r²SCAN+D3(BJ) run on TiZrSe4 (#10), neutral Ti_i defect, 24 atoms per supercell finished: density of electronic states g(E) within roughly 0.4 eV on either side of the Fermi level = 0.406 states/eV per atom
PW91 run on corundum-type In2S3, Ge_In defect, substitution level 1/12 (remark: doubtful: the moment doesn't fit the electron count, so bands are partly filled on this k-mesh) finished: total magnetization of the cell = 0.875 Bohr magnetons, highest spin moment of any atom = 0.158 Bohr magnetons
PBE+D3(BJ) run on demicheleite-(Cl) (BiSCl), neutral Va_Bi defect, 24 atoms per supercell finished: theoretical widest band gap in the vicinity of the Fermi level = 0.815 eV, theoretical gap between the highest occupied and lowest unoccupied levels = 0.196 eV; vs experiment: undoped BiSCl (Pnma): band gap 1.9 eV (powder)
LDA run on In2SeS (#156), two-dimensional structure, layer count 3 (remark: doubtful) finished: electron affinity χ = 5.26 eV
PBEsol run on NiCo2Si6 (100) surface (#71), 7.6 Å slab finished: density of electronic states g(E) within roughly 0.2 eV on either side of the Fermi level = 0.548 states/eV per atom
r2SCAN run on In2PSb (11-20) surface (#156), 6.7 Å slab finished: average nearest-neighbour interatomic distance = 2.608 angstrom, vertical distance between the film's topmost and bottommost nuclei = 5.196 angstrom, minimum atomic pair distance r_min = 2.506 angstrom
PBEsol+D3 run on BiSbS3 (#12), two-dimensional structure, layer count 2 finished: orientationally averaged effective hole mass (harmonic average) = 0.767 m_0
PET-OMAD-S (machine-learned potential) run on delta-HfN finished: maximum zone-centre phonon frequency ω_max of the modelled cell = 518.1 cm^-1
r2SCAN run on TaAsP (100) surface (#12), 11.9 Å slab (remark: doubtful: it includes the strain energy of another functional's geometry) finished: E_surf = 1.69 J/m^2
PBE run on Nb2C (Pnma), (100) surface, 5.4 Å film finished: WF = 3.41 eV
PBEsol run on Sn2GePb (11-20) surface (#156), 9.0 Å slab finished: average nearest-neighbour interatomic distance = 2.804 angstrom, vertical distance between the film's topmost and bottommost nuclei = 6.495 angstrom, minimum atomic pair distance r_min = 2.692 angstrom
PBE run on CuH (P63mc), (10-10) surface, 12.2 Å film finished: electron affinity χ = 3.88 eV
PBEsol run on TlCuSe2 (110) surface (#122), 4.1 Å slab finished: electron affinity χ = 4.62 eV
LDA+SOC run on SnGe2 (#156), Si_Ge defect (next to 4 Sn), substitution level 1/16 finished: density of electronic states g(E) within roughly 0.4 eV on either side of the Fermi level = 0.089 states/eV per atom
r2SCAN run on Sn2GeSi5 (#35), Ga_Si defect (site 3 of 3), substitution level 1/20 finished: theoretical widest band gap in the vicinity of the Fermi level = 0.228 eV, theoretical gap between the highest occupied and lowest unoccupied levels = 0.000 eV
optB88-vdW run on HfZr4O10 (I4/m), neutral O vacancy (next to 4 Zr), 45-atom cell finished: total magnetization of the cell = 1.935 Bohr magnetons, highest spin moment of any atom = 0.169 Bohr magnetons